NiAs-type MnSb (P63/mmc): calculated and measured properties

### Formation energy
| source | value | notes |
|---|---|---|
| PBE | 0.006 eV/atom | calculated |
| r2SCAN+rVV10 | -0.24 eV/atom | calculated |
| r2SCAN | -0.235 eV/atom | calculated |
| SevenNet-0 (machine-learned potential) | -0.029 eV/atom | calculated |
| MACE-MPA-0 (machine-learned potential) | -0.062 eV/atom | calculated |
| lab | -27.2 kJ/mol, or -0.141 eV/atom | formation enthalpy, hexagonal, 298 K |
| lab | -50 kJ/mol, or -0.26 eV/atom | formation enthalpy, 298 K, thermochemical tables |

### Volume
| source | value | notes |
|---|---|---|
| PET-OMat-S (machine-learned potential) | 20.14 Å³/atom | calculated |
| PBE | 20.3 Å³/atom | calculated |
| SevenNet-0 (machine-learned potential) | 20.27 Å³/atom | calculated |
| optB88-vdW | 20.16 Å³/atom | calculated |
| AM05 | 18.71 Å³/atom | calculated |
| PBEsol | 18.82 Å³/atom | calculated |
| r2SCAN | 21.61 Å³/atom | calculated |
| MACE-MPA-0 (machine-learned potential) | 20.18 Å³/atom | calculated |
| r2SCAN+rVV10 | 21.18 Å³/atom | calculated |
| lab | 21.42 Å³/atom | diffraction |
| lab | 21.57 Å³/atom | diffraction |
| lab | 21.26 Å³/atom | diffraction |

### Lattice constant a
| source | value | notes |
|---|---|---|
| r2SCAN | 4.15 Å | calculated |
| PBE | 4.091 Å | calculated |
| lab | 4.128 Å | NiAs type (B8), at about 50 at.% Sb, X-ray diffraction |
| lab | 4.12 Å | NiAs type, composition may deviate from nominal |
| lab | 4.15 Å | NiAs type |